Simulation summary

* In2GaAlP4 [Pc], neutral Al interstitial, 32-atom cell: mTASK theoretical widest gap in the density of states around E_F 1.133 eV, theoretical energy separation between the highest filled and lowest empty states 0.000 eV [expt.: undoped Al0.25Ga0.25In0.5P (alloy, F-43m): band gap = 2.25 eV (disordered alloy, at direct-indirect crossover composition)]
* MgTe (magnesium telluride) [Pmmn]: LAK theoretical electronic band gap 3.14 eV [expt.: MgTe (F-43m): band gap = 3.5 eV (quoted in the Experimental column of Table 1)]
* Sr3SiO5 [P4/ncc], strontium-site iridium (6-fold site), 1 in every 12 substituted: DFT-PBEsol total magnetic moment per cell 1 μ_B
* Mg3Zn2STe4 [Cm]: DFT-HSE06 cell volume per atom 29.7 Å3/atom